{"formula": "Al2PBi", "sg": "I-42d", "xc": "MS-PBEl", "volume [Å3/atom]": 25.9}
{"formula": "intermetallic YAu3", "sg": "Pmmn", "xc": "WC", "volume [Å3/atom]": 19.4}
{"formula": "GeSbSe", "sg": "C2/m", "xc": "HSE06+D3", "volume [Å3/atom]": 28.5}
{"formula": "Hg2SiTe4", "sg": "I-42m", "xc": "DFT (PBEsol)", "volume [Å3/atom]": 33.0}
{"formula": "RbMo3Se3", "sg": "P63/m", "xc": "DFT (PBEsol)", "volume [Å3/atom]": 23.8}
{"formula": "PdSe (palladium(II) selenide)", "sg": "R3m", "xc": "PET-MAD-S 1.6 (machine-learned potential)", "volume [Å3/atom]": 19.5, "lab value": "PdSe (P42/mbc): volume 19.50 Å³/atom (153 K, diffraction)"}
{"formula": "MgO3 (magnesium oxide)", "sg": "Aea2", "xc": "MACE-MPA-0+D3(BJ) (machine-learned potential)", "volume [Å3/atom]": 9.7}
{"formula": "Ti6Sn2O", "sg": "Fm-3m", "xc": "r2SCAN+D3(BJ)", "volume [Å3/atom]": 15.7}